First-principles data

At the HSE12s level, BaSeSO6 (R3, rhombohedral) shows a calculated band gap Eg of 5.79 eV.
At the SG4 level, In2Al2N3As (Cmm2, orthorhombic) (P = 4.5 GPa) shows a wavenumber of the lowest-lying optical phonon at the Brillouin zone centre (negative if imaginary) of 83.16 1/cm.
According to r2SCAN, ZnZrTa (Cmme, orthorhombic) (remark: doubtful) has an electronic DOS in a window of about ±0.2 eV centered on the Fermi energy of 0.881 states/eV per atom, a Drude ħω_p (rms average over x, y and z) of 4.623 eV and a ⟨ρλ⟩ (orientational average) of 12.40 10⁻¹⁶ Ω m².
According to r2SCAN, Si4C3Ge (P-43m, cubic) (P = 6 GPa) has an electronic DOS in a window of about ±0.2 eV centered on the Fermi energy of 0.123 states/eV per atom.
According to PET-OMAD-S (machine-learned potential), RbLiWO4 (I-4, tetragonal) (remark: without LO-TO splitting) has a highest Γ-point phonon frequency of 939 1/cm.
At the r2SCAN level, aluminium nitride (Fm-3m, cubic) (-1.2% equibiaxial strain in (001)) shows a calculated direct band gap of 6.638 eV. Measurements on AlN (F-43m) find a smallest direct gap of 5.93 eV (film, spectroscopic ellipsometry).
According to PBEsol, GaAlN2 (Pmmn) (at 2 GPa) has a calculated band gap Eg of 2.14 eV.
At the AM05+U level, VTl2F4 (I4/mmm) (+2.4% biaxial strain in the (001) plane, other dimensions held) shows a net magnetic moment μ of 0.43 μ_B/atom.